Task: estimate the r2SCAN+rVV10 result for AuIn (space group P4/mmm, tetragonal) (started as Cmmm).
Answer: atomic volume 20.2 Å³ per atom

In the lab, unstrained MgO (Fm-3m) shows a volume of 9.35 Å³/atom (300 K, diffraction).
Q: What does AM05 give for h-MgO (space group P63/mmc, hexagonal) (+0.75% uniaxial strain along [0001])?
A: The atomic volume is 11.4 Å³ per atom.

Q: What does PET-MAD-S 1.6 (machine-learned potential) give for ordered CuCl0.5Br0.5 (space group Amm2, orthorhombic)?
A: The atomic volume is 17.8 Å³ per atom.

Q: What does PBE give for CsTlPb2F6 (space group R3) (-1% biaxial strain in the (0001) plane)?
A: The atomic volume is 22.4 Å³ per atom.

Task: estimate the PBEsol result for RuRhCo2 (space group Cmmm) (+1.6% biaxial strain in the (001) plane).
Answer: atomic volume 12.1 Å³ per atom

Q: What does PBEsol give for InCu7O4 (space group C2/m)?
A: The atomic volume is 13.9 Å³ per atom.

Q: What does PET-OMat-S (machine-learned potential) give for PtCuSn2 (space group P-3m1, trigonal)?
A: The atomic volume is 20.1 Å³ per atom.

Experimentally, unstrained PbTiO3 (P4mm) has a volume of 12.67 Å³/atom (158 K, diffraction).
Q: What does PBEsol+U give for tetragonal PbTiO3 (space group P4mm, tetragonal) (+1.6% biaxial strain in the (001) plane)?
A: The atomic volume is 12.5 Å³ per atom.

Task: estimate the PBEsol result for TiSn2GeO8 (space group P-1).
Answer: atomic volume 11.0 Å³ per atom

Task: estimate the MACE-MPA-0+D3(BJ) (machine-learned potential) result for γ-Sn3N4.
Answer: atomic volume 13.0 Å³ per atom

Q: What does rigid-ion Morse (force field) give for SrCaTi2O6 (space group P4/mmm, tetragonal) (at 2.5 GPa)?
A: The atomic volume is 11.6 Å³ per atom.

Q: What does PBE give for VTiSi2 (space group Cmmm, orthorhombic)?
A: The atomic volume is 13.8 Å³ per atom.

Task: estimate the PBEsol result for Zr2RuNb2N5 (space group R3m, rhombohedral).
Answer: atomic volume 10.8 Å³ per atom

Task: estimate the PET-OMAD-S (machine-learned potential) result for Mn3Ir (space group P63/mmc, hexagonal) (+1.6% biaxial strain in the (10-10) plane).
Answer: atomic volume 11.5 Å³ per atom

Measurements on unstrained Ti (P63/mmc) find a volume of 17.66 Å³/atom (diffraction).
Task: estimate the LDA result for alpha-Ti (-0.8% biaxial strain in the (10-10) plane).
Answer: atomic volume 16.0 Å³ per atom

Task: estimate the PBE result for ErCr4Ga8 (space group I4/mmm, tetragonal).
Answer: atomic volume 15.4 Å³ per atom